Simulation summary

BaTi3O6 in P4/mmm
functional: MACE-MPA-0 (machine-learned potential)
atomic volume: 12.3 Å³/atom

rock-salt ZnO in Fm-3m, initially in the B1 phase
functional: MACE-MPA-0 (machine-learned potential)
atomic volume: 10.2 Å³/atom
experiment: ZnO (P63mc): volume = 11.80 Å³/atom (diffraction)

Sn2NF4Br in Pmmm
functional: DFT (PBEsol)
atomic volume: 21.2 Å³/atom

ordered Sn0.5Ge0.5Se0.5Te0.5 in R3m, under uniaxial strain of +3% in the [0001] direction
functional: DFT (PBE)
a-axis lattice constant: 4.222 angstrom
unit cell dimension c: 22.45 angstrom
calculated density: 5.718 g/cm3
mean NN distance: 2.856 angstrom
shortest Sn–X distance (X in the first shell): 2.853 angstrom
maximum distance from Sn to its first-shell neighbors: 2.853 angstrom

Bi-V
functional: MACE-MPA-0 (machine-learned potential)
atomic volume: 31.4 Å³/atom
experiment: Bi (R-3m): volume = 35.07 Å³/atom (78 K, diffraction)

AlB3N3P in Pmm2
functional: r2SCAN+D3(BJ)
electronic density of states near the Fermi level (within about 0.2 eV): 0.201 states/eV per atom

KAu3S2 in C2/m, +2.25% strain along [001], no Poisson relaxation
functional: DFT (PBE)
remark: doubtful: it relaxed to a cell whose proportions differ from the given one's by over 8%
hole eff. mass (directional harmonic avg.): 2.148 m0
strain energy Es: 0.912 meV/atom
σ_uniaxial (tensile > 0): 0.496 GPa

Pt2PdNiSi4 in Pm, +2% biaxial strain parallel to (001)
functional: DFT (PBEsol)
atomic volume: 14.3 Å³/atom

BiVSe4 in P2/m
functional: DFT-LDA
electronic density of states near the Fermi level (within about 0.2 eV): 0.494 states/eV per atom
maximum atom-resolved spin moment: 0.000 μB
spin polarisation near the Fermi level: 40.64 %

rock-salt BaS
functional: DFT (PBEsol)
theoretical lowest direct band-gap energy E_dir: 2.096 eV
experiment: smallest direct gap = 3.94 eV (NaCl structure, 2 K, at X)

La2FeAlO6 in R-3
functional: DFT (PBE)
remark: doubtful: it includes the strain energy of another functional's geometry
formation energy from the elements: -2.83 eV per atom

ordered In0.8Ga0.2Sb0.6As0.4 in Imm2
functional: PET-MAD-S 1.6 (machine-learned potential)
bulk elastic modulus: 48 GPa

BaSnHf2O6 in Amm2
functional: DFT (PBE)
maximum distance from Ba to its first-shell neighbors: 3.074 angstrom

SnSi7 in P3m1, on the lattice of GeSi7
functional: DFT (PBEsol)
remark: without LO-TO splitting
highest Γ-point phonon frequency: 513 1/cm

BaSr2Mn3O9 in P-3m1
functional: LAK
remark: not the ground state
maximum atom-resolved spin moment: 2.775 μB

ordered SnSe0.5Te0.5, two-dimensional crystal, ε_biax = +2% in plane
functional: HSE06@PBE
theoretical electronic band gap: 1.21 eV

Au
functional: revPBE
bulk elastic modulus: 127 GPa
experiment: bulk modulus = 166 GPa (298 K)

K4ZnAsP in R3m
functional: PBE0@PBE
theoretical lowest direct band-gap energy E_dir: 2.192 eV

Pb2SnTiO6 in R3m
functional: GW (G₀W₀@PBEsol)
theoretical electronic band gap: 3.62 eV

CuInO2 in P-6m2
functional: DFT (PBEsol)
atomic volume: 13.2 Å³/atom
experiment: CuInO2 (R-3m): volume = 13.60 Å³/atom (diffraction)

Re3Ir in I4/mmm
functional: r2SCAN meta-GGA
atomic volume: 14.6 Å³/atom

Ca2NH in P-3m1, +1.5% shear strain between [11-20] and [1-100]
functional: DFT (PBE)
strain energy Es: 0.507 meV/atom
shear stress component: 0.655 GPa

Nb3VC2 in P3m1, applied [1-100]–[11-20] shear of +4.5%
functional: MACE-MPA-0 (machine-learned potential)
strain energy Es: 10.08 meV/atom
shear stress component: 5.395 GPa

Cd4Zn2SSe5 in P3m1
functional: Stillinger-Weber (force field)
softest optical mode frequency at q = 0 (negative if unstable): 32.11 1/cm